Simulation summary

## O6 Ti1 Y3 (P-62m, No. 189)
HSEsol results
largest spin moment on one atom: 0.724 μB

## potassium trifluoronickelate (I4/mcm, No. 140)
DFT-r2SCAN results
remark: not the ground state
largest spin moment on one atom: 1.744 μB
lab value: KNiF3 (cubic, Pm-3m): ordered moment = 2.2 μB (for Ni, 4.2 K)

## Co1 Ni2 O6 Te1 (R3, No. 146), +4.5% shear strain between [11-20] and [0001]
DFT-PBE results
largest spin moment on one atom: 2.538 μB
shear stress: 2.681 GPa

## PbNdZnTaO6 (F-43m), at 20 GPa
LAK results
largest spin moment on one atom: 2.947 μB

## orthorhombic gadolinium scandium oxide, +3% biaxial strain in the (001) plane, other dimensions held
LAK results
largest spin moment on one atom: 6.710 μB

## Cr1 In1 O3 (Pnma, No. 62)
DFT-PBE results
remark: not the ground state
largest spin moment on one atom: 2.785 μB
lab value: ordered moment = 2.5 μB (for Cr, at 1.5 K, by neutron diffraction, on a polycrystal)

## Cr1 Ga2 O4 (Fd-3m, No. 227)
DFT-PBE results
remark: not the ground state
largest spin moment on one atom: 2.962 μB

## Co2 F10 Rb1 Sc1 (Pmma, No. 51)
PBE+U results
largest spin moment on one atom: 3.210 μB

## B6 Cr4 O15 (P1, No. 1)
DFT-r2SCAN results
largest spin moment on one atom: 2.860 μB

## Cr1 Li4 Mn1 O6 (C2/c, No. 15)
PBE+U results
largest spin moment on one atom: 3.100 μB

## Li3 Ni3 O8 Te1 (R-3m, No. 166)
PBE+U results
largest spin moment on one atom: 1.680 μB

## Li2Cr3TeO8 (R-3m), +2.25% biaxial strain in the (10-10) plane, other dimensions held
DFT-PBEsol results
largest spin moment on one atom: 2.681 μB
energy relative to the unstrained cell: 9.110 meV/atom
mean in-plane stress, positive in tension: 6.148 GPa

## westerveldite (iron monoarsenide)
DFT (LDA) results
largest spin moment on one atom: 1.132 μB
lab value: ordered moment = 0.5 μB (MnP type, for Fe, double-helical magnetic order)

## MgFe2O4 (I41/amd), -0.8% uniaxial strain along [100]
DFT-PBEsol results
largest spin moment on one atom: 3.721 μB
energy relative to the unstrained cell: 0.403 meV/atom
uniaxial stress, positive in tension: -1.194 GPa
lab value: MgFe2O4 (spinel, Fd-3m): ordered moment = 2.48 μB (for Fe, Fe3+ on octahedral B site, 14 mol% Mg on A sites, neutron diffraction)

## ordered Na0.5Li0.5CrF4 (Immm, No. 71)
r2SCAN+rVV10 results
largest spin moment on one atom: 2.361 μB

## ordered Cd0.5Zn0.5MnTe2 (Cm, No. 8), -1% biaxial strain in the (001) plane
DFT-PBEsol results
largest spin moment on one atom: 4.244 μB
energy relative to the unstrained cell: 1.198 meV/atom
mean in-plane stress, positive in tension: -0.512 GPa

## chromous bromide (P-1, No. 2), -0.5% biaxial strain in the (001) plane
PBE+D3(BJ) results
largest spin moment on one atom: 3.380 μB
energy relative to the unstrained cell: 0.344 meV/atom
mean in-plane stress, positive in tension: -0.292 GPa

## B2 TiAu (Pm-3m, No. 221)
DFT-PBEsol results
largest spin moment on one atom: 0.475 μB
shear modulus (Hill average): 23.34 GPa
Young's modulus (Hill average): 66.57 GPa
lab value: TiAu (orthorhombic Pmma): ordered moment = 0.15 μB (for Ti, neutron diffraction)

## Li2MgMn3O8 (R-3m)
PW91 results
largest spin moment on one atom: 2.771 μB
lab value: Li2MgMn3O8 (cation-ordered cubic spinel, P4332): ordered moment = 3 μB (powder, for Mn, 1.8 K, SQUID magnetisation isotherm up to 7 T)

## Co1 F4 Mg1 (Cmmm, No. 65)
revTPSS results
largest spin moment on one atom: 2.707 μB

## Co2 F8 Li1 Y1 (I422, No. 97)
PBE+U results
largest spin moment on one atom: 2.800 μB

## Co1 Ge2 O6 Rb2 (C2221, No. 20)
DFT-r2SCAN results
largest spin moment on one atom: 2.640 μB

## Ni1 O8 P2 Sn1 (C2/m, No. 12)
DFT (LDA) results
largest spin moment on one atom: 1.579 μB

## Ti3VO8 (Cm), -3% biaxial strain in the (001) plane
mBJ results
largest spin moment on one atom: 0.890 μB